- K2Na3Br5 (space group I4/mmm), on the lattice of K2Na3Cl5: r²SCAN static dielectric constant κ 5
- AgYSe2 (space group #156): GGA-PBE (remark: doubtful) static dielectric constant κ 12
- ordered Ga0.5Al0.5N (space group #156), -1% uniaxial strain along [11-20]: GGA-PBEsol static dielectric constant κ 9
- perovskite BaZrS3 (space group #62), +1% biaxial strain in the (100) plane: GGA-PBEsol (remark: doubtful) static dielectric constant κ 30 [measured: unstrained BaZrS3 (distorted perovskite (GdFeO3 type), Pnma): static permittivity = 80 (single crystal, impedance spectroscopy)]
- CdSbS2Br (space group C2/m): GGA-PBEsol static dielectric constant κ 42
- Sr2TiSnO6 (space group #87), at 2 GPa: GGA-PBE static dielectric constant κ 32
- cadmium thiogallate (CdGa2S4): GGA-PBEsol static dielectric constant κ 9 [measured: static permittivity = 9.6 (along c, 300 K)]
- perovskite KMgF3, -1.5% uniaxial strain along [110]: GGA-PBEsol static dielectric constant κ 7 [measured: unstrained KMgF3 (Pm-3m): static permittivity = 5.98]